{"compound": "VWO5", "space_group": "Pmn21", "method": "MACE-MPA-0 (machine-learned potential)", "softest optical mode frequency at q = 0 (negative if unstable) [1/cm]": 34.74}
{"compound": "Cu4InGa3O8", "space_group": "P-3m1", "system": "(0001) in-plane biaxial strain of -3%", "method": "DFT-PBE", "average volume per atom [Å^3/atom]": 11.6}
{"compound": "Heusler TiCo2Mn", "method": "DFT-r2SCAN", "remark": "doubtful", "net spin moment [μB/atom]": 1.25}
{"compound": "Al4SbAs3", "space_group": "P-43m", "method": "DFT-PBEsol", "ΔHf [eV atom⁻¹]": -0.33}
{"compound": "NaSn5", "space_group": "P-421m", "method": "DFT-r2SCAN", "ΔHf [eV atom⁻¹]": -0.07}
{"compound": "PbSrTi2O6", "space_group": "Amm2", "method": "DFT-PBEsol", "crystallographic density Dx [g/cm3]": 6.698, "⟨dNN⟩ [angstrom]": 2.015, "cell parameter a [angstrom]": 7.787, "unit-cell parameter b [angstrom]": 5.541, "c lattice constant [angstrom]": 5.591, "average Pb-site bond length (12 nearest neighbors) [angstrom]": 2.808}
{"compound": "sodium thallide", "space_group": "Fd-3m", "system": "+3% biaxial (110) strain at constant perpendicular cell length", "method": "DFT-r2SCAN", "theoretical band-gap energy [eV]": 0.00}
{"compound": "Sn2PtS3Se3", "space_group": "Cm", "system": "(001) in-plane biaxial strain of +1.6%", "method": "optB88-vdW", "average volume per atom [Å^3/atom]": 23.9}
{"compound": "WCo3PtNi3", "space_group": "P-4m2", "system": "under uniaxial strain of +2% in the [110] direction, other dimensions fixed", "method": "EAM (force field)", "elastic strain energy [meV atom⁻¹]": 4.065, "longitudinal stress in uniaxial tension (+) or compression (−) [GPa]": 5.309}
{"compound": "Mn3FeGe4", "space_group": "R3", "system": "at 2 GPa", "method": "DFT-PBE", "cell parameter a [angstrom]": 6.683, "c lattice constant [angstrom]": 8.150, "crystallographic density Dx [g/cm3]": 8.077, "⟨dNN⟩ [angstrom]": 2.400, "minimum distance from Mn to its nearest neighbors [angstrom]": 2.411, "maximum distance from Mn to its first-shell neighbors [angstrom]": 2.911}
{"compound": "wurtzite cadmium selenide", "space_group": "P63mc", "method": "AM05", "polycrystalline shear modulus in the Voigt-Reuss-Hill approximation [GPa]": 15.20, "E_VRH [GPa]": 41.35, "elastic stiffness c11 [GPa]": 71.73, "elastic stiffness c12 [GPa]": 41.41, "elastic stiffness c13 [GPa]": 34.73, "experiment": "shear modulus = 15.3 GPa, Young's modulus = 41 GPa (polycrystal, 298 K), C11 = 74.9 GPa (wurtzite, single crystal, 298 K, adiabatic), C12 = 45.2 GPa (single crystal, 298 K), C13 = 39.3 GPa (hexagonal, single crystal, constant electric field)"}
{"compound": "NbW3CrN5", "space_group": "P3m1", "system": "(0001) in-plane biaxial strain of -1%", "method": "PET-OMat-S (machine-learned potential)", "average volume per atom [Å^3/atom]": 10.1}
{"compound": "NiFe", "space_group": "Fmmm", "system": "-2% strain applied along the [100] axis", "method": "SevenNet-0 (machine-learned potential)", "average volume per atom [Å^3/atom]": 11.2, "experiment": "unstrained NiFe (P4/mmm): volume = 11.49 Å³/atom (diffraction)"}
{"compound": "Zn6Te5O", "space_group": "P31m", "method": "mBJ", "directionally averaged hole effective mass (harmonic mean) [m_0]": 0.363}
{"compound": "Si2CGe", "space_group": "P3m1", "method": "DFT (LDA)", "remark": "without LO-TO splitting", "ω_max(Γ) [1/cm]": 721}
{"compound": "calcium pyrovanadate", "space_group": "P-1", "method": "PBE+U", "ΔHf [eV atom⁻¹]": -2.92, "experiment": "formation enthalpy = -3083 kJ/mol (298 K, Kubaschewski's thermochemical tables)"}
{"compound": "InGa4P5", "space_group": "Imm2", "system": "+3% uniaxial strain along [100]", "method": "DFT-PBE", "cell parameter a [angstrom]": 4.069, "unit-cell parameter b [angstrom]": 19.78, "c lattice constant [angstrom]": 5.523, "crystallographic density Dx [g/cm3]": 4.098, "⟨dNN⟩ [angstrom]": 2.402, "minimum distance from P to its nearest neighbors [angstrom]": 2.382}
{"compound": "Pb2SbCl", "space_group": "P3m1", "method": "DFT-PBE", "average volume per atom [Å^3/atom]": 37.7}
{"compound": "NbWO4", "space_group": "P21/c", "system": "at 6 GPa", "method": "DFT-PBE", "maximum distance from Nb to its first-shell neighbors [angstrom]": 2.098, "volume change [%]": -2.155}
{"compound": "HfTi2VN4", "space_group": "P2/m", "method": "DFT (LDA)", "remark": "doubtful: it includes the strain energy of another functional's geometry", "ΔHf [eV atom⁻¹]": -1.93}
{"compound": "Ag5NiSn2", "space_group": "Pmm2", "system": "+1% strain applied along the [100] axis", "method": "PET-OMat-S (machine-learned potential)", "average volume per atom [Å^3/atom]": 18.3}
{"compound": "spinel Y2CdSe4", "space_group": "Fd-3m", "method": "DFT-PBEsol", "ΔHf [eV atom⁻¹]": -1.50}
{"compound": "perovskite SrVO3", "method": "DFT-PBEsol", "cell parameter a [angstrom]": 3.811, "crystallographic density Dx [g/cm3]": 5.596, "⟨dNN⟩ [angstrom]": 2.063, "minimum distance from O to its nearest neighbors [angstrom]": 1.906, "maximum distance from O to its first-shell neighbors [angstrom]": 1.906, "experiment": "a = 3.841 Å (perovskite, powder diffraction)"}
{"compound": "GaAlNSb", "space_group": "R3m", "method": "rev-vdW-DF2", "remark": "doubtful", "avg. Fermi velocity vF [10⁵ m/s]": 11.24}